Computed values

According to DFT (PBEsol), Cu substituting for Ag in K3Ag2F7 (Ccce) (1 in 4) (remark: doubtful) has a substitution energy E_sub of -1.41 eV. According to DFT (PBEsol), La3Ni4Si2 (No. 12) has a density of states N(E) averaged over approximately E_F ± 0.2 eV of 0.785 states/eV per atom. When ZrMn6Sn6 (P6/mmm) is measured, the ordered moment is 2.11 μB (powder, for Mn, 2 K, neutron diffraction). At the DFT (PBEsol) level, ZrMn6Sn6 (No. 191) shows a density of states N(E) averaged over approximately E_F ± 0.4 eV of 0.560 states/eV per atom, a spin polarisation of the electronic states near the Fermi level of 0.36 % and a maximum site-projected spin moment of 2.297 μ_B. At the r2SCAN+rVV10 level, a Br atom occupying an O lattice site (Br_O) (site 1 of 3) in silicon(IV) oxide (No. 15) (8.33% Br-doped) shows a cell spin magnetic moment of 1 μ_B and a maximum site-projected spin moment of 0.144 μ_B. According to OFR2, TiW3O8 (No. 3) has a density of states N(E) averaged over approximately E_F ± 0.4 eV of 0.431 states/eV per atom. At the r2SCAN meta-GGA level, a neutral P vacancy defect (Vac_P) (site 4 of 7) in In3Ga5P7As (No. 8) (simulation box of 32 atoms) shows a mean outward relaxation of the nearest neighbours around the defect of -0.074 angstrom and a largest displacement of a host atom of 0.734 angstrom. According to DFT (PBEsol), the (001) surface of Ti5TaRu6 (Immm) (13.0 Å film) has a density of states N(E) averaged over approximately E_F ± 0.2 eV of 0.636 states/eV per atom. At the DFT (PBEsol) level, a neutral Ni-on-Ta antisite in TaNi5 (F-43m) (24-atom cell, Ni-rich) shows an E_f of 1.84 eV. According to r2SCAN meta-GGA, a neutral Tl antisite on the Ca site (Tl_Ca) in CaTl3 (No. 221) (simulation box of 32 atoms) has a mean outward relaxation of the nearest neighbours around the defect of 0.022 angstrom and a largest displacement of a host atom of 0.022 angstrom. At the SCAN level, a (11-20)-oriented surface of ordered MgSe0.5Te0.5 (No. 166) (12.1 Å thin film) shows a calculated direct band gap of 1.374 eV. At the PET-OMat-S (machine-learned potential) level, a neutral Pd antisite on the Bi site (Pd_Bi) in Ti2Pd2GaBi (No. 122) (24-site supercell, all Δμ = 0 relative to the elemental phases) shows an E_f of 1.18 eV. At the r2SCAN meta-GGA level, a neutral Ga antisite on the Al site (Ga_Al) (next to 2 As and 2 P) in GaAl4P2As3 (No. 119) (simulation box of 50 atoms) shows a calculated largest spacing between adjacent energy levels near the Fermi level of 1.823 eV and a calculated gap between the highest occupied and lowest unoccupied levels of 1.823 eV. At the r2SCAN meta-GGA level, ordered Si0.5Sn0.5 (No. 53) shows an enthalpy of formation of 0.14 eV/atom. According to OFR2, a (100)-oriented surface of La4CoCl5 (No. 12) (16.0 Å thin film) has an E_vac − E_CBM of 2.24 eV. At the r2SCAN-L level, neutral H at an interstitial site (H_i) in TaW3S3Se5 (No. 156) (simulation box of 36 atoms) shows a density of states N(E) averaged over approximately E_F ± 0.4 eV of 0.146 states/eV per atom. At the r2SCAN+SOC level, Sn2Zr3Se8 (No. 12) (remark: doubtful: it includes the strain energy of another functional's geometry) shows an enthalpy of formation of -1.16 eV/atom.